{"formula": "Hf4N3", "sg": "R-3m, no. 166", "case": "under biaxial strain of -3% in the (0001) plane", "xc": "r²SCAN", "lattice constant a [Å]": 3.107, "lattice constant c [Å]": 31.61, "density [g/cm³]": 14.25, "mean distance to the nearest neighbour [Å]": 2.220, "shortest distance from N to its first shell of neighbours [Å]": 2.199, "longest distance from N to its first shell of neighbours [Å]": 2.252, "experiment": "unstrained Hf4N3 (rhombohedral, R-3m): a = 3.214, c = 31.16 Å"}
{"formula": "silver gallium diselenide (AgGaSe2)", "sg": "Fdd2, no. 43", "xc": "PBEsol", "lattice constant a [Å]": 8.367, "lattice constant b [Å]": 8.369, "lattice constant c [Å]": 11.10, "density [g/cm³]": 5.734, "mean distance to the nearest neighbour [Å]": 2.470, "experiment": "AgGaSe2 (chalcopyrite, I-42d): density = 5.84 g/cm³ (X-ray)"}
{"formula": "L12 FePt3", "sg": "Pm-3m, no. 221", "case": "under 10 GPa", "xc": "r²SCAN", "remark": "not the ground state", "lattice constant a [Å]": 3.843, "density [g/cm³]": 18.76, "mean distance to the nearest neighbour [Å]": 2.717, "shortest distance from Pt to its first shell of neighbours [Å]": 2.717, "longest distance from Pt to its first shell of neighbours [Å]": 2.717, "change in volume [%]": -3.632, "experiment": "FePt3 (AuCu3 I type (L1_2), Pm-3m) at ambient pressure: a = 3.858 Å; FePt3 (isoferroplatinum, Pm-3m) at ambient pressure: density = 18.41 g/cm³ (calculated from X-ray cell)"}
{"formula": "DyCu2Si2", "sg": "I4/mmm, no. 139", "xc": "PBEsol", "lattice constant a [Å]": 3.925, "lattice constant c [Å]": 9.934, "density [g/cm³]": 7.504, "mean distance to the nearest neighbour [Å]": 2.482, "shortest distance from Cu to its first shell of neighbours [Å]": 2.362, "longest distance from Cu to its first shell of neighbours [Å]": 2.362, "experiment": "a = 3.965, c = 9.962 Å (ThCr2Si2 type, powder, 300 K, X-ray diffraction)"}
{"formula": "NbWIr6", "sg": "P-3m1, no. 164", "xc": "PBEsol", "lattice constant a [Å]": 5.511, "lattice constant c [Å]": 8.806, "density [g/cm³]": 20.51, "mean distance to the nearest neighbour [Å]": 2.698}
{"formula": "LiH3N3C3Se3Cl", "sg": "R3m, no. 160", "case": "under 2 GPa", "xc": "HSE06+D3", "lattice constant a [Å]": 8.789, "lattice constant c [Å]": 10.29, "density [g/cm³]": 2.607, "mean distance to the nearest neighbour [Å]": 1.411, "change in volume [%]": -9.460}
{"formula": "C40 niobium disilicide", "xc": "r²SCAN", "lattice constant a [Å]": 4.794, "lattice constant c [Å]": 6.575, "density [g/cm³]": 5.676, "mean distance to the nearest neighbour [Å]": 2.574, "shortest distance from Nb to its first shell of neighbours [Å]": 2.611, "longest distance from Nb to its first shell of neighbours [Å]": 2.836, "experiment": "a = 4.78, c = 6.57 Å (CrSi2 type), density = 5.6 g/cm³ (hexagonal)"}
{"formula": "C2H8ClN5O", "sg": "P-1, no. 2", "case": "under 6 GPa", "xc": "HSE06+D3", "lattice constant a [Å]": 5.565, "lattice constant b [Å]": 5.829, "lattice constant c [Å]": 8.446, "density [g/cm³]": 1.934, "mean distance to the nearest neighbour [Å]": 1.131, "shortest distance from O to its first shell of neighbours [Å]": 0.975}
{"formula": "InGaSSe", "sg": "R3m, no. 160", "case": "under biaxial strain of -1.6% in the (0001) plane", "xc": "HSE06+D3", "lattice constant a [Å]": 3.739, "lattice constant c [Å]": 49.96, "density [g/cm³]": 4.868, "mean distance to the nearest neighbour [Å]": 2.474, "shortest distance from Ga to its first shell of neighbours [Å]": 2.376, "longest distance from Ga to its first shell of neighbours [Å]": 2.628}
{"formula": "H8Fe3P2O12", "sg": "P21/c, no. 14", "xc": "HSE06", "lattice constant a [Å]": 9.319, "lattice constant b [Å]": 4.708, "lattice constant c [Å]": 10.55, "density [g/cm³]": 3.129, "mean distance to the nearest neighbour [Å]": 1.333, "β of the conventional cell [°]": 100.0, "experiment": "a = 9.324 Å (single crystal, 298 K, single-crystal X-ray diffraction, on the paper's own axes), density = 3.19 g/cm³ (ludlamite)"}
{"formula": "wolframite-type magnesium wolframate", "sg": "P2/c, no. 13", "xc": "r²SCAN", "lattice constant a [Å]": 4.680, "lattice constant b [Å]": 5.683, "lattice constant c [Å]": 4.937, "density [g/cm³]": 6.883, "mean distance to the nearest neighbour [Å]": 1.880, "β of the conventional cell [°]": 90.54, "experiment": "a = 4.686, b = 5.674, c = 4.927 Å (powder XRD, on the paper's own axes), density = 6.89 g/cm³"}
{"formula": "CuAg3V4O12", "sg": "Immm, no. 71", "xc": "PBEsol", "lattice constant a [Å]": 7.338, "lattice constant b [Å]": 7.340, "lattice constant c [Å]": 7.393, "density [g/cm³]": 6.529, "mean distance to the nearest neighbour [Å]": 1.963, "shortest distance from Cu to its first shell of neighbours [Å]": 1.993}
{"formula": "Rh4Pt3", "sg": "Imm2, no. 44", "xc": "PBEsol", "lattice constant a [Å]": 2.714, "lattice constant b [Å]": 3.831, "lattice constant c [Å]": 19.04, "density [g/cm³]": 16.72, "mean distance to the nearest neighbour [Å]": 2.673}
{"formula": "RhSn4", "sg": "P3121", "xc": "r²SCAN", "lattice constant a [Å]": 6.835, "lattice constant c [Å]": 8.653, "density [g/cm³]": 8.222, "mean distance to the nearest neighbour [Å]": 2.763, "shortest distance from Rh to its first shell of neighbours [Å]": 2.730, "longest distance from Rh to its first shell of neighbours [Å]": 2.853, "experiment": "a = 6.774, c = 8.614 Å (single crystal, single-crystal X-ray diffraction)"}
{"formula": "Fr3YLu2S6", "sg": "C2/m, no. 12", "case": "under 4 GPa", "xc": "HSE06", "lattice constant a [Å]": 6.843, "lattice constant b [Å]": 11.85, "lattice constant c [Å]": 8.302, "density [g/cm³]": 6.670, "mean distance to the nearest neighbour [Å]": 2.869, "shortest distance from Y to its first shell of neighbours [Å]": 2.723}
{"formula": "MgZn6S6Se", "sg": "R3m", "xc": "HSE06", "lattice constant a [Å]": 3.885, "lattice constant c [Å]": 66.75, "density [g/cm³]": 3.928, "mean distance to the nearest neighbour [Å]": 2.362, "shortest distance from Mg to its first shell of neighbours [Å]": 2.406, "longest distance from Mg to its first shell of neighbours [Å]": 2.455}
{"formula": "V5Al4", "sg": "I4/mmm, no. 139", "case": "under biaxial strain of +0.5% in the (110) plane", "xc": "r²SCAN", "lattice constant a [Å]": 8.676, "lattice constant c [Å]": 3.393, "density [g/cm³]": 4.716, "mean distance to the nearest neighbour [Å]": 2.597, "shortest distance from V to its first shell of neighbours [Å]": 2.567, "longest distance from V to its first shell of neighbours [Å]": 2.974}
{"formula": "SrCaCu2As2", "sg": "P-3m1, no. 164", "case": "[0001] axis strained uniaxially by -1.5%", "xc": "r²SCAN", "lattice constant a [Å]": 4.217, "lattice constant c [Å]": 8.131, "density [g/cm³]": 5.367, "mean distance to the nearest neighbour [Å]": 2.677, "shortest distance from Ca to its first shell of neighbours [Å]": 3.089, "longest distance from Ca to its first shell of neighbours [Å]": 3.113}
{"formula": "BaCaTi2O6", "sg": "Pmm2, no. 25", "case": "under biaxial strain of -2.4% in the (100) plane", "xc": "HSE06", "lattice constant a [Å]": 3.941, "lattice constant b [Å]": 5.437, "lattice constant c [Å]": 5.496, "density [g/cm³]": 5.204, "mean distance to the nearest neighbour [Å]": 2.032, "shortest distance from Ca to its first shell of neighbours [Å]": 2.482}
{"formula": "Al3Ga4N4P3", "sg": "Imm2", "xc": "r²SCAN", "lattice constant a [Å]": 3.481, "lattice constant b [Å]": 3.483, "lattice constant c [Å]": 33.76, "density [g/cm³]": 4.128, "mean distance to the nearest neighbour [Å]": 2.084}
{"formula": "Co4NiCu5", "sg": "Cm, no. 8", "xc": "PBEsol", "lattice constant a [Å]": 9.156, "lattice constant b [Å]": 2.450, "lattice constant c [Å]": 9.695, "density [g/cm³]": 9.355, "mean distance to the nearest neighbour [Å]": 2.425, "β of the conventional cell [°]": 92.49}
{"formula": "Ca2IrAlO6", "sg": "C2/m, no. 12", "xc": "r²SCAN", "lattice constant a [Å]": 9.255, "lattice constant b [Å]": 5.341, "lattice constant c [Å]": 5.407, "density [g/cm³]": 6.042, "mean distance to the nearest neighbour [Å]": 1.983, "β of the conventional cell [°]": 125.6}
{"formula": "triiron aluminide (Fe3Al)", "sg": "I4/mmm, no. 139", "case": "under biaxial strain of -1% in the (001) plane", "xc": "PBEsol", "lattice constant a [Å]": 3.948, "lattice constant c [Å]": 11.59, "density [g/cm³]": 7.154, "mean distance to the nearest neighbour [Å]": 2.443, "shortest distance from Al to its first shell of neighbours [Å]": 2.439, "longest distance from Al to its first shell of neighbours [Å]": 2.458, "experiment": "unstrained Fe3Al (Fm-3m): density = 6.72 g/cm³"}
{"formula": "RbIn2TiCl6", "sg": "R3, no. 146", "case": "under biaxial strain of -1.5% in the (0001) plane", "xc": "PBEsol", "lattice constant a [Å]": 7.385, "lattice constant c [Å]": 19.27, "density [g/cm³]": 3.150, "mean distance to the nearest neighbour [Å]": 2.611, "shortest distance from In to its first shell of neighbours [Å]": 3.026, "longest distance from In to its first shell of neighbours [Å]": 3.160}